Crystal & Space group & System & Functional & Remark & Result & experiment \\
\hline
Li2YScTe4 & P2/m & - & r²SCAN & - & length of lattice vector a 7.380 angstrom; b 4.256 angstrom; cell length c 7.434 angstrom; mass per unit volume 4.957 g/cc; mean nearest-neighbour distance 2.994 angstrom & - \\
MnAl & Pm$\bar{3}$m & - & r²SCAN & - & length of lattice vector a 3.026 angstrom; mass per unit volume 4.910 g/cc; mean nearest-neighbour distance 2.621 angstrom; distance from manganese to the closest atom in its first coordination shell 2.621 angstrom; longest Mn–X distance (X = first-shell neighbor) 2.621 angstrom & a = 2.98 Å (CsCl type); MnAl (τ (L1_0), P4/mmm): density = 5.2 g/cm³ \\
Fe$_7$Ga$_3$ & C2/m & - & r²SCAN & - & length of lattice vector a 13.24 angstrom; b 3.655 angstrom; cell length c 5.200 angstrom; mass per unit volume 8.096 g/cc; mean nearest-neighbour distance 2.549 angstrom; lattice parameter β (conventional cell) 102.1 degrees & - \\
Pb$_4$HgTe$_5$ & I4/mmm & +2% equibiaxial strain in (001) & r²SCAN & - & length of lattice vector a 4.675 angstrom; cell length c 31.92 angstrom; mass per unit volume 7.937 g/cc; mean nearest-neighbour distance 3.112 angstrom; distance from lead to the closest atom in its first coordination shell 3.099 angstrom; longest Pb–X distance (X = first-shell neighbor) 3.348 angstrom & - \\
Nb2PtCo3 & R-3m & +1% uniaxial strain along [1-100] & r²SCAN & - & length of lattice vector a 4.806 angstrom; cell length c 12.22 angstrom; mass per unit volume 11.44 g/cc; mean nearest-neighbour distance 2.532 angstrom; distance from niobium to the closest atom in its first coordination shell 2.782 angstrom; longest Nb–X distance (X = first-shell neighbor) 3.039 angstrom & - \\
MnNi$_2$ & P2$_1$/m & uniaxially strained by +3% along [100] & PBEsol & - & length of lattice vector a 2.555 angstrom; b 4.015 angstrom; cell length c 6.505 angstrom; mass per unit volume 8.745 g/cc; mean nearest-neighbour distance 2.451 angstrom; distance from nickel to the closest atom in its first coordination shell 2.439 angstrom & - \\
Sr$_4$Au$_3$Sb & I4/mmm & +1% equibiaxial strain in (001) & r²SCAN & - & length of lattice vector a 5.555 angstrom; cell length c 15.31 angstrom; mass per unit volume 7.471 g/cc; mean nearest-neighbour distance 3.326 angstrom; distance from antimony to the closest atom in its first coordination shell 3.397 angstrom; longest Sb–X distance (X = first-shell neighbor) 3.397 angstrom & - \\
Mg$_2$HgZn$_2$Se$_5$ & R3m & - & r²SCAN & - & length of lattice vector a 4.145 angstrom; cell length c 51.21 angstrom; mass per unit volume 5.065 g/cc; mean nearest-neighbour distance 2.519 angstrom & - \\
Mo2RhCo & P4/mmm & - & r²SCAN & - & length of lattice vector a 3.782 angstrom; cell length c 3.820 angstrom; mass per unit volume 10.75 g/cc; mean nearest-neighbour distance 2.674 angstrom & - \\
C7H5Br2NO2 & P-1 & at 4.5 GPa & HSE06+D3 & - & length of lattice vector a 4.038 angstrom; b 8.325 angstrom; cell length c 11.01 angstrom; mass per unit volume 2.834 g/cc; mean nearest-neighbour distance 1.232 angstrom; distance from nitrogen to the closest atom in its first coordination shell 1.276 angstrom & C7H5Br2NO2 (P-1): a = 4.259, b = 8.674, c = 12.083 Å (single crystal, 293 K, single-crystal X-ray diffraction, on the paper's own axes) \\
LaPtAlGe & Cmcm & uniaxially strained by -2% along [010] & r²SCAN & - & length of lattice vector a 4.364 angstrom; b 17.62 angstrom; cell length c 4.362 angstrom; mass per unit volume 8.585 g/cc; mean nearest-neighbour distance 2.675 angstrom; distance from germanium to the closest atom in its first coordination shell 2.443 angstrom & - \\
Hf2TiTe6 & C2/m & +2% biaxial strain in the (100) plane & r2SCAN+D3(BJ) & - & length of lattice vector a 17.43 angstrom; b 3.976 angstrom; cell length c 8.441 angstrom; mass per unit volume 6.982 g/cc; mean nearest-neighbour distance 2.827 angstrom; distance from titanium to the closest atom in its first coordination shell 2.791 angstrom & - \\
ZrPt2S2Se4 & Cm & - & HSE06+D3 & - & length of lattice vector a 18.30 angstrom; b 3.667 angstrom; cell length c 5.894 angstrom; mass per unit volume 7.235 g/cc; mean nearest-neighbour distance 2.469 angstrom; lattice parameter β (conventional cell) 90.91 degrees & - \\
wurtzite MgSe & P63mc & -1.5% uniaxial strain along [11-20] & HSE06 & - & length of lattice vector a 4.227 angstrom; cell length c 6.832 angstrom; mass per unit volume 3.280 g/cc; mean nearest-neighbour distance 2.566 angstrom; distance from selenium to the closest atom in its first coordination shell 2.566 angstrom; longest Se–X distance (X = first-shell neighbor) 2.579 angstrom & unstrained MgSe (hexagonal, P63mc): a = 4.145, c = 6.723 Å; unstrained MgSe (rock salt, Fm-3m): density = 4.21 g/cm³ \\
Cd$_2$Mg$_3$S$_3$Se$_2$ & Imm2 & -1.6% equibiaxial strain in (010) & r²SCAN & - & length of lattice vector a 4.077 angstrom; b 4.224 angstrom; cell length c 28.59 angstrom; mass per unit volume 3.723 g/cc; mean nearest-neighbour distance 2.483 angstrom; distance from cadmium to the closest atom in its first coordination shell 2.547 angstrom & - \\
K$_4$Na$_2$AsBi & P$\bar{6}$m2 & - & PBEsol & - & length of lattice vector a 5.502 angstrom; cell length c 10.74 angstrom; mass per unit volume 2.869 g/cc; mean nearest-neighbour distance 3.307 angstrom & - \\
NaAgMnTe2 & Cm & - & r²SCAN & - & length of lattice vector a 7.874 angstrom; b 4.551 angstrom; cell length c 7.697 angstrom; mass per unit volume 5.309 g/cc; mean nearest-neighbour distance 2.853 angstrom; lattice parameter β (conventional cell) 90.00 degrees & - \\
TaNbC2 & P-3m1 & at 16 GPa & r²SCAN & - & length of lattice vector a 3.623 angstrom; cell length c 8.727 angstrom; mass per unit volume 9.969 g/cc; mean nearest-neighbour distance 2.092 angstrom; distance from carbon to the closest atom in its first coordination shell 2.092 angstrom; longest C–X distance (X = first-shell neighbor) 2.194 angstrom & - \\
Mn$_5$Si$_3$ & P6$_3$/mcm & -1% equibiaxial strain in (0001) & r²SCAN & - & length of lattice vector a 6.611 angstrom; cell length c 4.557 angstrom; mass per unit volume 6.912 g/cc; mean nearest-neighbour distance 2.275 angstrom; distance from manganese to the closest atom in its first coordination shell 2.274 angstrom; longest Mn–X distance (X = first-shell neighbor) 2.818 angstrom & unstrained Mn5Si3 (P63/mcm): density = 5.985 g/cm³ (X-ray); unstrained Mn5Si3 (hexagonal, P63/mcm): a = 6.912, c = 4.81 Å \\
Nb$_2$V$_3$Fe & R$\bar{3}$m & +1.6% equibiaxial strain in (0001) & r²SCAN & - & length of lattice vector a 5.108 angstrom; cell length c 11.70 angstrom; mass per unit volume 7.436 g/cc; mean nearest-neighbour distance 2.577 angstrom; distance from vanadium to the closest atom in its first coordination shell 2.444 angstrom; longest V–X distance (X = first-shell neighbor) 2.554 angstrom & - \\
Fe$_4$Ti$_3$Si & Im$\bar{3}$m & under 15 GPa & r²SCAN & - & length of lattice vector a 5.649 angstrom; mass per unit volume 7.279 g/cc; mean nearest-neighbour distance 2.446 angstrom; distance from titanium to the closest atom in its first coordination shell 2.446 angstrom; longest Ti–X distance (X = first-shell neighbor) 2.446 angstrom; change in cell volume -5.777 % & - \\
BiNiO$_3$ & R3c & uniaxially strained by +1% along [0001] & r²SCAN & - & length of lattice vector a 5.420 angstrom; cell length c 13.36 angstrom; mass per unit volume 9.253 g/cc; mean nearest-neighbour distance 2.017 angstrom; distance from nickel to the closest atom in its first coordination shell 1.936 angstrom; longest Ni–X distance (X = first-shell neighbor) 1.964 angstrom & - \\
OF$_2$ & Pnma & - & r2SCAN+D3(BJ) & doubtful & length of lattice vector a 9.578 angstrom; b 3.086 angstrom; cell length c 5.309 angstrom; mass per unit volume 2.286 g/cc; mean nearest-neighbour distance 1.417 angstrom & - \\
Sn$_2$PtSe$_5$S & Cm & - & r2SCAN+D3(BJ) & - & length of lattice vector a 13.70 angstrom; b 3.760 angstrom; cell length c 8.716 angstrom; mass per unit volume 6.547 g/cc; mean nearest-neighbour distance 2.566 angstrom; lattice parameter β (conventional cell) 103.8 degrees & - \\
Hf$_3$Fe & Cmcm & - & r²SCAN & - & length of lattice vector a 3.218 angstrom; b 10.82 angstrom; cell length c 8.754 angstrom; mass per unit volume 12.89 g/cc; mean nearest-neighbour distance 2.554 angstrom; distance from hafnium to the closest atom in its first coordination shell 2.541 angstrom & - \\
MgHg2Hf3Ti3Ag3 & Cmm2 & - & r²SCAN & - & length of lattice vector a 4.350 angstrom; b 13.08 angstrom; cell length c 8.068 angstrom; mass per unit volume 10.33 g/cc; mean nearest-neighbour distance 2.890 angstrom; distance from magnesium to the closest atom in its first coordination shell 2.827 angstrom & - \\
beta-MoSi$_2$ & - & - & HSE06 & - & length of lattice vector a 4.572 angstrom; cell length c 6.547 angstrom; mass per unit volume 6.395 g/cc; mean nearest-neighbour distance 2.544 angstrom; distance from molybdenum to the closest atom in its first coordination shell 2.556 angstrom; longest Mo–X distance (X = first-shell neighbor) 2.663 angstrom & a = 4.605, c = 6.56 Å (CrSi2 type, low-temperature phase), density = 6.29 g/cm³ (C40, hexagonal, X-ray) \\
Rh$_4$Co$_4$Hg$_4$Al$_3$Ga & P$\bar{4}$3m & - & PBEsol & - & length of lattice vector a 6.105 angstrom; mass per unit volume 11.68 g/cc; mean nearest-neighbour distance 2.640 angstrom; distance from rhodium to the closest atom in its first coordination shell 2.642 angstrom; longest Rh–X distance (X = first-shell neighbor) 2.645 angstrom & - \\
ThSi2-type YSi$_2$ & I4$_1$/amd & +2.4% equibiaxial strain in (001) & r²SCAN & - & length of lattice vector a 4.072 angstrom; cell length c 13.94 angstrom; mass per unit volume 4.169 g/cc; mean nearest-neighbour distance 2.584 angstrom; distance from silicon to the closest atom in its first coordination shell 2.335 angstrom; longest Si–X distance (X = first-shell neighbor) 2.342 angstrom & unstrained YSi2 (alpha-ThSi2 type, I41/amd): a = 4.04, c = 13.42 Å; unstrained YSi2 (tetragonal, I41/amd): density = 4.39 g/cm³ (theoretical density) \\
Hf$_2$Pd$_3$Au$_4$ & C2/m & - & r²SCAN & - & length of lattice vector a 9.340 angstrom; b 3.997 angstrom; cell length c 8.734 angstrom; mass per unit volume 15.97 g/cc; mean nearest-neighbour distance 2.801 angstrom; lattice parameter β (conventional cell) 110.9 degrees & - \\
FeCoPt & P63/mmc & at 3 GPa & PBEsol & - & length of lattice vector a 4.065 angstrom; cell length c 5.157 angstrom; mass per unit volume 13.94 g/cc; mean nearest-neighbour distance 2.424 angstrom; distance from iron to the closest atom in its first coordination shell 2.347 angstrom; longest Fe–X distance (X = first-shell neighbor) 2.678 angstrom & - \\
Ge$_2$Sb$_2$Se$_5$ & Cm & - & r²SCAN & - & length of lattice vector a 12.74 angstrom; b 5.707 angstrom; cell length c 8.977 angstrom; mass per unit volume 5.419 g/cc; mean nearest-neighbour distance 2.621 angstrom; lattice parameter β (conventional cell) 132.6 degrees & - \\